DFT results

tetragonal PbTiO₃ | SCAN+rVV10 | computed widest gap near the Fermi level 2.207 eV | computed gap between filled and empty levels 2.207 eV
Si2N2O (space group Cmc21), In substituting for Si, 1 in 16 | HSE06 | computed widest gap near the Fermi level 5.654 eV | computed gap between filled and empty levels 0.000 eV
YCd2BiO6 (space group R3) | HSE06 (remark: doubtful) | computed widest gap near the Fermi level 2.592 eV
GaAl4P2As3 (space group R3m), neutral P-on-As antisite (site 2 of 3), 70-atom cell | MGGAC | computed widest gap near the Fermi level 2.043 eV | computed gap between filled and empty levels 2.043 eV
magnesium zinc oxide Mg₄Zn₃O₇ (space group Imm2), nitrogen replacing oxygen (site 4 of 7), 7.14% N doping | GW (G0W0@r²SCAN) | computed widest gap near the Fermi level 2.182 eV | computed gap between filled and empty levels 1.502 eV
scheelite-type ScVO4 (space group I41/a) | MS-B86bl | computed widest gap near the Fermi level 2.710 eV | computed gap between filled and empty levels 2.710 eV [experiment: ScVO4 (I41/amd): optical gap 3.49 eV (77 K, lowest band of the luminescence excitation spectrum)]
NiAs-type BaO (space group P6₃/mmc), tungsten replacing barium, 1-in-18 replacement | DD-r²SCANH | computed widest gap near the Fermi level 2.264 eV [experiment: undoped BaO (cubic, Fm-3m): band gap 3.8 eV (300 K)]
GeSi₂ (space group Pm), antimony replacing silicon (site 4 of 8), 1-in-16 replacement | PBEsol | computed widest gap near the Fermi level 0.265 eV | computed gap between filled and empty levels 0.000 eV
wakefieldite (YVO₄), aluminum replacing vanadium, 1-in-6 replacement | DD-r²SCANH | computed widest gap near the Fermi level 2.770 eV | computed gap between filled and empty levels 0.000 eV | net spin moment of the cell 2 μB | largest spin moment on one atom 0.425 μB [experiment: undoped YVO4 (zircon, I41/amd): band gap 3.8 eV (single crystal, optical absorption and reflectance)]
2H-WTe₂ (space group P6₃/mmc), titanium replacing tungsten, 5.56% Ti doping | PBE0 (remark: doubtful) | computed widest gap near the Fermi level 0.972 eV | computed gap between filled and empty levels 0.972 eV | net spin moment of the cell 2 μB [experiment: WTe2 (1T' monolayer, Pmn21): band gap 0.06 eV (monolayer, film, ARPES)]
Na₂ScO₆I (space group R-3), tellurium replacing iodine, 1-in-4 replacement | mTASK | computed widest gap near the Fermi level 3.654 eV | computed gap between filled and empty levels 0.000 eV
Ga₂S₂Te (space group I4₁md), selenium replacing sulfur, 1-in-12 replacement | HSE06 | computed widest gap near the Fermi level 3.010 eV | computed gap between filled and empty levels 3.010 eV
Cd₆S₅Se (space group P1), chlorine replacing sulfur (site 2 of 3), 1-in-15 replacement | HSE06 | computed widest gap near the Fermi level 1.841 eV | computed gap between filled and empty levels 0.000 eV
high-pressure UO₃, hydrogen replacing oxygen (site 1 of 3), 1-in-24 replacement | PBEsol | computed widest gap near the Fermi level 1.680 eV | computed gap between filled and empty levels 0.000 eV [experiment: undoped UO3 (phase not stated): band gap 2.3 eV]
Y₆ZnGeN₈ (space group P-42m), aluminum replacing germanium, 1-in-4 replacement | HSE06 | computed widest gap near the Fermi level 1.665 eV | computed gap between filled and empty levels 0.000 eV
rutile-type SiO₂ | PBEsol | computed widest gap near the Fermi level 5.355 eV | computed gap between filled and empty levels 5.355 eV [experiment: optical gap 8.75 eV (single crystal, 290 K, optical absorption threshold)]
barium niobium oxide Ba₄Nb₂O₉ (space group P6₃/m), tantalum replacing niobium, 1-in-4 replacement | LDA | computed widest gap near the Fermi level 3.615 eV | computed gap between filled and empty levels 3.615 eV
Cs₄HF₃ (space group Pm-3m), neutral cesium monovacancy (next to 6 F), 32-site supercell | HSE06 | computed widest gap near the Fermi level 4.069 eV | computed gap between filled and empty levels 0.000 eV | net spin moment of the cell 0.999 μB | largest spin moment on one atom 0.098 μB
HfGe₃Si₂N₈ (space group R3m), neutral nitrogen monovacancy (next to 2 Ge, 1 Hf and 1 Si), 28-site supercell | HSE06 | computed widest gap near the Fermi level 0.809 eV | computed gap between filled and empty levels 0.000 eV
zinc indium aluminum oxide Zn₂InAl₃O₈ (space group P1) | LDA | computed widest gap near the Fermi level 2.136 eV | computed gap between filled and empty levels 2.136 eV
CuAlCl4 (space group I-4), Zn substituting for Al, 1 in 5 | HSE06 (remark: doubtful: it relaxed to a cell whose proportions differ from the given one's by over 8%) | computed widest gap near the Fermi level 4.054 eV | computed gap between filled and empty levels 0.107 eV | net spin moment of the cell 1 μB | largest spin moment on one atom 0.201 μB [experiment: undoped CuAlCl4 (P-42c): optical gap 4.39 eV (powder, diffuse reflectance)]
Cs₂MoOBr₅ (space group I4mm), fluorine replacing oxygen, 1-in-4 replacement | HSE06 (remark: doubtful) | computed widest gap near the Fermi level 1.711 eV
wolframite-type GaTaO₄ (space group P2/c), selenium replacing gallium, 1-in-4 replacement | HSE06 | computed widest gap near the Fermi level 1.890 eV | computed gap between filled and empty levels 1.766 eV | net spin moment of the cell 1 μB [experiment: undoped GaTaO4 (P2/c): band gap 4.61 eV (powder, diffuse reflectance)]
indium gallium aluminum nitride InGa₄Al₃N₈ (space group P3m1), neutral indium-on-gallium antisite (site 1 of 4), 48-site supercell | PBEsol | computed widest gap near the Fermi level 0.957 eV | computed gap between filled and empty levels 0.957 eV